{"formula": "chalcopyrite ZnSnAs2", "sg": "I-42d", "case": "(103) surface", "xc": "r2SCAN meta-GGA", "surface energy [J/m²]": 0.8}
{"formula": "PaLi3Se4", "sg": "P2/c, monoclinic", "xc": "r2SCAN meta-GGA", "formation energy [eV per atom]": -1.5}
{"formula": "ZnMg2P2", "sg": "Ibca, orthorhombic", "xc": "r2SCAN meta-GGA", "volume [Å³ per atom]": 20}
{"formula": "RuBiSr2O6", "sg": "C2/m, monoclinic", "xc": "r2SCAN meta-GGA", "shear modulus [GPa]": 39, "Young's modulus [GPa]": 106}
{"formula": "LiSi2N3", "sg": "Cmc2_1, orthorhombic", "xc": "the RPA on formation and cohesion (on r²SCAN's orbitals)", "cohesive energy by the RPA [eV per atom]": 5.36, "formation energy by the RPA [eV per atom]": -1.25}
{"formula": "cubic FeSrO3", "xc": "HSE06 hybrid DFT", "formation energy [eV per atom]": -2.0}
{"formula": "o-Cu5CsS3", "xc": "HSE06 hybrid DFT", "theoretical least direct gap [eV]": 1.26, "theoretical band gap with spin-orbit coupling [eV]": 1.24, "experiment": "band gap = 1.41 eV (UV-vis diffuse reflectance)"}
{"formula": "6H-TcBaO3", "case": "(10-10) face", "xc": "r2SCAN meta-GGA", "surface energy [J/m²]": 1.4}
{"formula": "InYO3", "sg": "Pm-3m, cubic", "xc": "evGW0 from r²SCAN", "least direct gap by evGW0 [eV]": 4.58}
{"formula": "SrCsPO4", "sg": "P2_1/m, monoclinic", "xc": "diffusion Monte Carlo on cohesion (with LDA's fixed nodes, against r²SCAN)", "correction by diffusion Monte Carlo to the cohesive energy [eV per atom]": -0.05}
{"formula": "In4SbAs3", "sg": "P-43m, cubic", "xc": "r²SCAN+rVV10", "shear modulus [GPa]": 26, "Young's modulus [GPa]": 68}
{"formula": "LiSc4O5", "sg": "I4/m", "xc": "r2SCAN meta-GGA", "formation energy [eV per atom]": -3.2}
{"formula": "ScIn", "sg": "P4/mmm", "case": "(211) surface", "xc": "r2SCAN meta-GGA", "work function [eV]": 3.7}
{"formula": "Zr2Ir3Si5", "sg": "Ibam", "xc": "r2SCAN meta-GGA", "volume [Å³ per atom]": 16}
{"formula": "CaV2P2O8", "sg": "C2/c, monoclinic", "xc": "r²SCAN+U", "formation energy [eV per atom]": -2.7}
{"formula": "NiSiO3", "sg": "C2/c", "xc": "r²SCAN+U", "volume [Å³ per atom]": 11}
{"formula": "Ga2Ag2Se3S", "sg": "C2, monoclinic", "xc": "HSE06 hybrid DFT", "theoretical least direct gap [eV]": 1.67, "theoretical band gap with spin-orbit coupling [eV]": 1.63}
{"formula": "MnMg4Te4Se", "sg": "Cm, monoclinic", "xc": "HSE06 hybrid DFT", "formation energy [eV per atom]": -1.0}
{"formula": "Ti8CN7", "sg": "Fm-3m", "xc": "r2SCAN meta-GGA", "volume [Å³ per atom]": 10}
{"formula": "Sn6Zn3Sr2", "sg": "Cmcm, orthorhombic", "xc": "HSE06 hybrid DFT", "theoretical band gap [eV]": 0.0}
{"formula": "Fe2Mo Laves phase", "sg": "P6_3/mmc, hexagonal", "xc": "r2SCAN meta-GGA", "density [g/cm³]": 8.81, "energy above competing phases [meV/atom]": 141, "cohesive energy [eV/atom]": 4.85, "states at Fermi level [per eV per atom]": 0.70}
{"formula": "BiYCaSe4", "sg": "P2/m, monoclinic", "xc": "r²SCAN+rVV10", "shear modulus [GPa]": 29, "Young's modulus [GPa]": 72}
{"formula": "Na4VO4", "sg": "P-1", "xc": "HSE06 hybrid DFT", "theoretical least direct gap [eV]": 2.23}
{"formula": "ZnFeMn6N2", "sg": "P4/mmm, tetragonal", "xc": "r2SCAN meta-GGA", "self-consistent anisotropy field in r2SCAN [T]": -0.8, "self-consistent magnetic hardness κ in r2SCAN": 0.00, "self-consistent bound on the energy product in r2SCAN [kJ/m³]": 0, "magnetisation μ0M in r2SCAN [T]": 1.59}